- Ga5BP4Sb2 (No. 156): PET-OMAD-S (machine-learned potential) bulk modulus B 71 GPa
- Pd6Mg2B (No. 225): DFT-r2SCAN bulk modulus B 151 GPa
- Ni3VSe4 (No. 46): PET-OMat-S (machine-learned potential) bulk modulus B 39 GPa
- Hg2Be4Se3Te3 (P3m1): PET-OMat-S (machine-learned potential) bulk modulus B 51 GPa
- Si3CSe8 (No. 5): vdW-DF2 bulk modulus B 16 GPa
- Ru2BaSbP (No. 107), on the lattice of BaRu2AsP: DFT-HSE06 bulk modulus B 108 GPa
- ZrSc2Ti3Sn3 (Amm2): PET-MAD-S 1.6 (machine-learned potential) (remark: doubtful: it relaxed to a cell whose proportions differ from the given one's by over 8%) bulk modulus B 90 GPa
- Mg3Zn4Si2 (P-62m): DFT-HSE06 bulk modulus B 68 GPa
- ZnHg4SeTe4 (No. 8), on the lattice of Cd4ZnSeTe4: DFT-PBEsol bulk modulus B 47 GPa
- Cd2Au3AsO6 (No. 12): MACE-MPA-0 (machine-learned potential) bulk modulus B 106 GPa
- Hf2K2O5 (No. 12): MACE-MPA-0 (machine-learned potential) bulk modulus B 49 GPa
- Li4MnPd5 (P4/mmm): SevenNet-l3i5 (machine-learned potential) (remark: not the ground state) bulk modulus B 86 GPa
- GeSb4Se7 (No. 164): BEEF-vdW bulk modulus B 18 GPa
- Fe2Se3 (R-3): MACE-MPA-0 (machine-learned potential) bulk modulus B 36 GPa
- Ni3Cu3Co2 (No. 6): PET-OMat-S (machine-learned potential) bulk modulus B 179 GPa
- MgAl2GeO6 (R-3): DFT-PBEsol bulk modulus B 142 GPa
- W8Ta (No. 139): MACE-MPA-0 (machine-learned potential) bulk modulus B 360 GPa
- CsTlZn2P2 (P-3m1): DFT-r2SCAN bulk modulus B 43 GPa
- HfZr4SiN2 (No. 187), on the lattice of Ti4HfSiN2: DFT-r2SCAN bulk modulus B 307 GPa
- Ru2Sc (No. 227): HISS bulk modulus B 216 GPa
- Ca4As2BrI (R-3m): DFT-PBEsol bulk modulus B 34 GPa
- Ga6NiSr (No. 123), on the lattice of CaNiGa6: DFT-r2SCAN bulk modulus B 90 GPa
- Zr2TiS6 (P-31m): r2SCAN+rVV10 bulk modulus B 40 GPa
- Pt5Mn3 (No. 10): DFT-PBEsol bulk modulus B 215 GPa
- tetragonal mercury oxide: r2SCAN+rVV10 bulk modulus B 139 GPa; vs experiment: HgO (Pnma): bulk modulus = 44 GPa (powder, high-pressure X-ray diffraction)
- cubic perovskite potassium tantalum oxide, started as Pm-3m: DFT-PBEsol bulk modulus B 204 GPa; vs experiment: bulk modulus = 235 GPa (cubic perovskite, adiabatic)
- YbTlBr3 (No. 221): DFT-r2SCAN bulk modulus B 27 GPa
- AgSbTe (No. 62): SevenNet-l3i5 (machine-learned potential) bulk modulus B 29 GPa
- Mo8V (No. 139): DFT-r2SCAN bulk modulus B 265 GPa
- Cd3Mg3S4Se2 (No. 156), on the lattice of Mg3Zn3S4Se2: DFT-r2SCAN bulk modulus B 94 GPa
- SnCaTe2 (No. 123): vdW-DF-cx (remark: doubtful: the differences between the cells may be largely numerical noise or rounding) bulk modulus B 39 GPa
- Cr4C3O (Cmmm): DFT-PBEsol bulk modulus B 289 GPa